{"formula": "rhombohedral Cu6PtPdMg4", "sg": "R-3m, #166", "case": "1 + 1 superlattice", "xc": "r2SCAN+rVV10", "DOS within ~0.4 eV of E_F [states/eV per atom]": 0.307}
{"formula": "rhombohedral ZnNi2IrSc2Hf2", "sg": "R3m, #160", "case": "4 + 4 superlattice", "xc": "GGA-PBEsol", "DOS within ~0.4 eV of E_F [states/eV per atom]": 0.715}
{"formula": "cubic GaCuAgSc", "sg": "F-43m, #216", "xc": "HSE12", "DOS within ~0.4 eV of E_F [states/eV per atom]": 0.249, "shear modulus (VRH average) [GPa]": 30.20, "VRH Young's modulus [GPa]": 82.52, "elastic stiffness coefficient c11 [GPa]": 119.2, "elastic stiffness coefficient c12 [GPa]": 94.75, "elastic stiffness coefficient c44 [GPa]": 54.40}
{"formula": "hexagonal InTi3Zr3Hf", "sg": "P-6m2, #187", "case": "1 + 1 superlattice", "xc": "N12-SX", "DOS within ~0.4 eV of E_F [states/eV per atom]": 0.626}
{"formula": "tetragonal Zn2GdSiGe", "sg": "P4/mmm, #123", "case": "1 + 1 superlattice", "xc": "r²SCAN", "DOS within ~0.4 eV of E_F [states/eV per atom]": 0.315, "spin polarization P close to the Fermi level [%]": -9.12, "largest atomic spin magnetic moment [Bohr magnetons]": 6.842}
{"formula": "PdAg2Au2", "sg": "Pmmn", "case": "2 + 2 superlattice", "xc": "HSE", "remark": "doubtful", "DOS within ~0.4 eV of E_F [states/eV per atom]": 0.249}
{"formula": "tetragonal CoFeRu4Sc6", "sg": "P4/mmm, #123", "case": "1 + 1 superlattice", "xc": "GGA-PBEsol", "remark": "doubtful", "DOS within ~0.4 eV of E_F [states/eV per atom]": 0.865}
{"formula": "tetragonal W2HfN", "sg": "P4/nmm, #129", "xc": "TM", "DOS within ~0.4 eV of E_F [states/eV per atom]": 0.476}
{"formula": "tetragonal Mn2HfP2", "sg": "I4/mmm, #139", "xc": "vdW-DF-cx", "DOS within ~0.4 eV of E_F [states/eV per atom]": 0.720}
{"formula": "NbSeS", "sg": "R3m", "case": "1 + 1 superlattice", "xc": "vdW-DF3-opt1", "DOS within ~0.4 eV of E_F [states/eV per atom]": 0.721}
{"formula": "orthorhombic CuAgSc2", "sg": "Cmcm, #63", "xc": "r²SCAN", "DOS within ~0.4 eV of E_F [states/eV per atom]": 0.746}
{"formula": "Mo6MgCd", "sg": "P-4m2", "case": "2 + 2 superlattice", "xc": "r²SCAN", "remark": "doubtful: the average over energy may be far from the value at the Fermi level itself, and can even change the other way", "DOS within ~0.4 eV of E_F [states/eV per atom]": 0.718}
{"formula": "rhombohedral Mo3V3Si2", "sg": "R32, #155", "case": "1 + 1 superlattice", "xc": "HSE", "DOS within ~0.4 eV of E_F [states/eV per atom]": 0.320}
{"formula": "NbMoS4", "sg": "R-3m", "case": "1 + 1 superlattice", "xc": "r2SCAN+D3(BJ)", "DOS within ~0.4 eV of E_F [states/eV per atom]": 0.460}
{"formula": "trigonal VTiN2", "sg": "P-3m1, #164", "case": "3 + 3 superlattice", "xc": "GGA-PBEsol", "DOS within ~0.4 eV of E_F [states/eV per atom]": 0.629}
{"formula": "tetragonal Ni3CoGe2", "sg": "P4mm, #99", "xc": "GGA-PBEsol", "DOS within ~0.4 eV of E_F [states/eV per atom]": 0.792}
{"formula": "D022 Ni3V", "xc": "r²SCAN", "DOS within ~0.4 eV of E_F [states/eV per atom]": 0.758}
{"formula": "D03 AlFe3", "xc": "LDA (VWN)", "DOS within ~0.4 eV of E_F [states/eV per atom]": 1.169, "spin polarization P close to the Fermi level [%]": -5.87, "largest atomic spin magnetic moment [Bohr magnetons]": 2.267, "observed": "ordered moment = 1.5 μB (for Fe)"}
{"formula": "orthorhombic In2Mg4Rh3Pt3", "sg": "Pmma, #51", "case": "2 + 2 superlattice", "xc": "r²SCAN", "DOS within ~0.4 eV of E_F [states/eV per atom]": 0.263}
{"formula": "tetragonal Zr2Si", "sg": "I4/mcm, #140", "xc": "SCAN", "DOS within ~0.4 eV of E_F [states/eV per atom]": 0.540}
{"formula": "L12 Rh3Ta", "xc": "HSE", "DOS within ~0.4 eV of E_F [states/eV per atom]": 0.364}
{"formula": "orthorhombic RhIrV2", "sg": "Cmmm, #65", "case": "1 + 1 superlattice", "xc": "vdW-DF-cx", "DOS within ~0.4 eV of E_F [states/eV per atom]": 0.821}
{"formula": "trigonal PtPdTe2", "sg": "P-3m1, #164", "case": "3 + 3 superlattice", "xc": "GGA-PBEsol", "remark": "doubtful: the k-mesh, or the interpolation on it, may be too coarse", "DOS within ~0.4 eV of E_F [states/eV per atom]": 0.540}
{"formula": "hexagonal ReTe2", "sg": "P6_3/mmc, #194", "xc": "HSE", "DOS within ~0.4 eV of E_F [states/eV per atom]": 0.445}